Calculated properties

We ran GGA-PBE on LaMnZn2 (space group P4/mmm) and found that its DOS near E_F (about ±0.2 eV) is 0.768 states/eV per atom, its average electron speed at the Fermi level is 3.752 10⁵ m/s, its spin polarization near E_F is -13.19 % and its highest spin magnetic moment among all atomic sites is 3.347 μ_B.
We ran r2SCAN meta-GGA on the hafnium germanide Hf2Ge (space group I4/mcm) (-1.5% biaxial strain in the (100) plane) and found that its DOS near E_F (about ±0.2 eV) is 0.304 states/eV per atom and its average in-plane normal stress (+ tensile, − compressive) is -4.884 GPa.
We ran optB88-vdW on otavite (cadmium carbonate) and found that its mean atomic volume is 12 Å^3/atom. Experimentally, CdCO3 (R-3c) has a volume of 11.39 Å³/atom (diffraction).
When the tungsten molybdenum oxide W3MoO12 (space group P4) (-1% biaxial strain in the (001) plane) is calculated with GGA-PBEsol, the energy difference ΔE with respect to the unstrained lattice is 1.610 meV atom⁻¹ and the average in-plane normal stress (+ tensile, − compressive) is -1.603 GPa.
We ran GGA-PBEsol on PbZn3S4 (space group R3m) and found that its ΔH_f is -0.6 eV atom⁻¹.
We ran GGA-PBEsol on a sheet of MgCdI4 and found that its lowest q = 0 optical phonon frequency ν_opt (minus sign if imaginary) is 45.43 1/cm.
When Zr4Sb5P3 (space group Pm) is calculated with PET-OMat-S (machine-learned potential), the mean atomic volume is 22 Å^3/atom.
When PbSn (space group F222) (+1% biaxial strain in the (100) plane) is calculated with GGA-PBEsol, the largest Pb–ligand distance in the first coordination shell is 3.247 angstrom and the out-of-plane strain ε_⊥ for the (100) orientation is -0.497 %.
We ran rVV10 on W2Se3Te (space group P-3m1) and found that its a-axis lattice constant is 3.411 angstrom, its unit cell dimension c is 26.95 angstrom, its mass density is 8.956 g/cm³, its average nearest-neighbor distance is 2.610 angstrom, its minimum distance from Se to its nearest neighbors is 2.578 angstrom and its largest Se–ligand distance in the first coordination shell is 2.586 angstrom.
When TiSi2O6 (space group C2) is calculated with GGA-PBEsol, the mass density is 2.503 g/cm³, the average nearest-neighbor distance is 1.647 angstrom, the a-axis lattice constant is 9.406 angstrom, the lattice parameter b is 4.963 angstrom, the unit cell dimension c is 5.687 angstrom and the β (conventional cell) is 91.41 degrees.
When infinite-layer SrFeO2 (spins ferromagnetic) is calculated with HSE03, the highest spin magnetic moment among all atomic sites is 3.650 μ_B. In experiments on SrFeO2 (P4/mmm), the ordered moment is 3.6 μB (for Fe, 10 K, neutron powder diffraction).
When SiGe5 (space group I-4m2) is calculated with DFT-LDA, the lowest q = 0 optical phonon frequency ν_opt (minus sign if imaginary) is 77.44 1/cm.
We ran DFT-LDA on intermetallic Ti3CuAl2 (space group P2/m) (+6.75% shear strain between [001] and [010]) and found that its DOS near E_F (about ±0.4 eV) is 0.932 states/eV per atom, its energy difference ΔE with respect to the unstrained lattice is 13.98 meV atom⁻¹ and its shearing stress (τ) is 4.515 GPa.
We ran GGA-PBE on Y3TlZnP4 (space group P-43m) (+1.6% uniaxial strain along [111], other dimensions held) and found that its effective mass of electrons is 0.68 m_e.
When the sodium lithium niobium oxide NaLiNb2O6 (space group R3) (+1.6% biaxial strain in the (0001) plane, other dimensions held) is calculated with PET-OMAD-S+D3(BJ) (machine-learned potential), the energy difference ΔE with respect to the unstrained lattice is 5.806 meV atom⁻¹ and the average in-plane normal stress (+ tensile, − compressive) is 4.883 GPa.
We ran revTPSS on the aluminum indium oxide AlIn3O6 (space group R-3) (R3 order with 12% unlike pairs) (remark: doubtful: it includes the strain energy of another functional's geometry) and found that its configurational energy relative to the ordered R3 structure containing 50% unlike pairs is 26.24 meV atom⁻¹.
When manganese disulfide (space group Pa-3) (no spin) is calculated with r2SCAN meta-GGA (remark: doubtful: it includes the strain energy of another functional's geometry), the energy referenced to the solution from a ferromagnetic initial guess is 587.3 meV per Mn atom.
We ran MS2 on CsCl-type cesium bromide (space group Pm-3m) and found that its mean atomic volume is 41 Å^3/atom.
When Nb2TiVO8 (space group C2/m) is calculated with GGA-PBE, the mean atomic volume is 11 Å^3/atom.
When a two-dimensional (2D) nanosheet of bismuth indium telluride BiInTe3 is calculated with GGA-PBE, the average nearest-neighbor distance is 3.032 angstrom, the height difference Δz between the highest and lowest atoms is 7.274 angstrom, the a-axis lattice constant is 4.364 angstrom and the avg. NN distance at the In site (6 neighbors) is 3.056 angstrom.
When K4HgCS (space group R3m) (+2% biaxial strain in the (0001) plane, other dimensions held) is calculated with HSE06 hybrid DFT, the calculated smallest valence-to-conduction band gap at the same k-point is 0.925 eV.
We ran GGA-PBEsol on Ag3In4 (space group I4/mmm) (+3% biaxial strain in the (001) plane) and found that its DOS near E_F (about ±0.2 eV) is 0.350 states/eV per atom.
We ran GGA-PBEsol on the ruthenium tungsten oxide RuWO5 (space group I4mm) and found that its a-axis lattice constant is 5.212 angstrom, its unit cell dimension c is 8.657 angstrom, its mass density is 5.153 g/cm³, its average nearest-neighbor distance is 1.846 angstrom, its minimum distance from W to its nearest neighbors is 1.794 angstrom and its largest W–ligand distance in the first coordination shell is 1.864 angstrom.
When PbSiGe2 (space group P1) is calculated with GGA-PBE, the mean atomic volume is 27 Å^3/atom.